Q: What does PET-OMat-S (machine-learned potential) give for the (010) surface of Sr2FeNbO6 (space group P21/c) (5.6 Å film) (remark: not the ground state; doubtful)?
A: The γ_surf is 0.84 J/m².

Q: What does DFT-LDA give for PdAu4Ag4 (space group I4/mmm, No. 139)?
A: The electronic density of states near the Fermi level (within about 0.4 eV) is 0.264 states/eV per atom.

Task: estimate the DFT (PBEsol) result for an arsenic dopant on a selenium site (next to 3 Cu and 1 Hf) in Cu2HfSe2Te (space group P-1, No. 2) (1 in 8).
Answer: substitution energy 1.48 eV

Task: estimate the DFT (r2SCAN) result for orthorhombic AgCNS.
Answer: a 6.941 angstrom, b-axis length 11.26 angstrom and unit-cell parameter c 4.148 angstrom
Experimentally, it has a = 7.043, b = 11.219, c = 4.083 Å (diffraction, on the paper's own axes).

Q: What does HISS give for the (010) surface of Cd5Se3Te2 (space group R3m) (8.8 Å film)?
A: The IP is 6.31 eV.

Q: What does DFT (PBEsol) give for neutral tin on the silicon site (next to 2 Ge, 1 Si and 1 Sn) in Sn5Ge3Si6 (space group P1, No. 1) (28-atom cell, from the pure elements)?
A: The ΔE_f is -0.01 eV.

Task: estimate the mBEEF result for Pt2Pd4In(001) surface (space group C2/m, No. 12) (12.5 Å film) (remark: doubtful: it includes the strain energy of another functional's geometry).
Answer: γ_surf 1.93 J/m²

Q: What does hybrid DFT (HSE06) give for Mg2CdZn2S5 (space group I-4m2)?
A: The calculated largest energy gap near the Fermi level is 3.358 eV and the calculated HOMO-LUMO gap is 3.358 eV.